DFT results

SCAN predicts that Ta2TiC3 (space group C2/m) (-4.5% uniaxial strain along [100]) has an electronic density of states near the Fermi level (within about 0.4 eV) of 0.276 states/eV per atom.

PBE+D3(BJ) predicts that CrO3 (space group Ama2) (+2% uniaxial strain along [100]) has a cell volume per atom of 14.7 Å³ per atom. When unstrained CrO3 (Ama2) is measured, the volume is 14.71 Å³/atom (diffraction).